Task: estimate the PBE+D3(BJ) result for AuBiAsBr (space group R3m).
Answer: E_f -0.20 eV per atom

Task: estimate the PET-OMat-S (machine-learned potential) result for HfZr5N6 (space group P-6m2) (+2% (10-10) biaxial strain).
Answer: V/N 12.4 Å³ per atom

Q: What does PBEsol give for BaPbSn2O6 (space group P4/mmm) (at 5 GPa)?
A: The lattice parameter along the a axis is 4.066 angstrom, the unit-cell edge length c is 8.123 angstrom, the mass per unit volume is 8.382 g/cm^3 and the mean NN distance is 2.195 angstrom.

Q: What does PBE give for ordered Cd0.5Zn0.5MnTe2 (space group Cm) (+1% (001) biaxial strain)?
A: The largest on-site spin moment is 4.806 μB.

Task: estimate the PBE+D3(BJ) result for Hf3S4Se2 (space group Cm).
Answer: directional harmonic mean hole mass ⟨1/mh*⟩⁻¹ 0.313 m_0

Task: estimate the PET-MAD-S 1.6 (machine-learned potential) result for Cd4Mg3SeTe6 (space group R3m).
Answer: V/N 33.6 Å³ per atom

Q: What does PET-MAD-S 1.6 (machine-learned potential) give for delta1-molybdenum mononitride?
A: The K0 is 261 GPa.
When MoN (P63mc) is measured, the bulk modulus is 360 GPa (polycrystal, ultrasonic velocities).

Task: estimate the PBEsol result for tin dioxide (SnO2) (space group P3221).
Answer: single-crystal elastic constant C12 13.34 GPa and single-crystal elastic constant C13 7.24 GPa

Task: estimate the r2SCAN result for SiAl7 (space group P4/mmm).
Answer: E_f 0.07 eV per atom

Q: What does PBEsol give for ordered Ta2W0.5Mo0.5C3 (space group P3m1)?
A: The E_f is -0.40 eV per atom.

Q: What does revPBE give for Ti2PtZn (space group P4mm)?
A: The V/N is 16.0 Å³ per atom.

Task: estimate the PBE result for SrCu2TiSe4 (space group Ama2).
Answer: electron effective mass m* 1.15 m_0

Q: What does PBE give for ordered KTa0.5Nb0.5O3 (space group Pmm2)?
A: The calculated direct gap Eg,dir is 2.078 eV.

Q: What does r2SCAN give for MnCo3 (space group Pm-3m) (remark: doubtful)?
A: The single-crystal elastic constant C11 is 136.6 GPa, the single-crystal elastic constant C12 is 146.4 GPa and the single-crystal elastic constant C44 is 85.82 GPa.

Q: What does PBE give for Cu2SiO4 (space group I41/amd) (+2.4% (001) biaxial strain) (remark: doubtful)?
A: The total energy per atom referenced to zero strain is 9.837 meV/atom.

Q: What does LDA give for hafnium diselenide (HfSe2) (space group P63/mmc) (remark: doubtful: it includes the strain energy of another functional's geometry)?
A: The energy difference ΔE with respect to the octahedral 1T phase is 173.8 meV/atom.

Task: estimate the PBE result for ordered MgZr0.5Ti0.5S3 (space group R3) (uniaxially strained by -2% along [11-20]).
Answer: lattice parameter along the a axis 6.360 angstrom, unit-cell edge length c 17.56 angstrom, mass per unit volume 3.121 g/cm^3, mean NN distance 2.466 angstrom, minimum first-shell distance around Ti 2.384 angstrom and maximum distance from Ti to its first-shell neighbors 2.516 angstrom

Q: What does rSCAN give for Cu2FeGeTe4 (space group I-42m) (at a pressure of 4 GPa)?
A: The calculated band gap Eg is 0.00 eV.

Task: estimate the PBE result for zirconium dioxide (ZrO2) (space group P42/nmc) (remark: without LO-TO splitting).
Answer: top zone-centre optical mode 620 1/cm
In the lab, ZrO2 (P42/nmc) shows a highest zone-centre phonon of 648 cm⁻¹ (tetragonal, powder, Raman spectroscopy).

Q: What does WC give for NbCu (space group R-3m)?
A: The electronic density of states near the Fermi level (within about 0.2 eV) is 0.893 states/eV per atom.

Q: What does LDA give for Pb2ZrTiO6 (space group P4mm) (-4.5% biaxial strain in the (001) plane, other dimensions held)?
A: The total energy per atom referenced to zero strain is 68.08 meV/atom and the average in-plane normal stress (+ tensile, − compressive) is -19.90 GPa.

Task: estimate the r2SCAN result for Heusler Co2MnGa (space group Fm-3m).
Answer: electronic density of states near the Fermi level (within about 0.2 eV) 0.654 states/eV per atom, average electron speed at the Fermi level 2.369 10⁵ m/s, spin polarization near EF 16.95 %, G_Hill 101.5 GPa, Young's modulus (Voigt–Reuss–Hill average) 257.7 GPa and single-crystal elastic constant C11 256.4 GPa

Task: estimate the PBE result for GeSi6C7 (space group R3m) (uniaxially strained by +1% along [11-20]).
Answer: directional harmonic mean hole mass ⟨1/mh*⟩⁻¹ 0.596 m_0, total energy per atom referenced to zero strain 1.449 meV/atom and uniaxial tensile stress (negative in compression) 4.302 GPa

Q: What does HSE06@PBE give for alpha-zirconium nitride iodide (space group Pmmn)?
A: The calculated direct gap Eg,dir is 2.423 eV.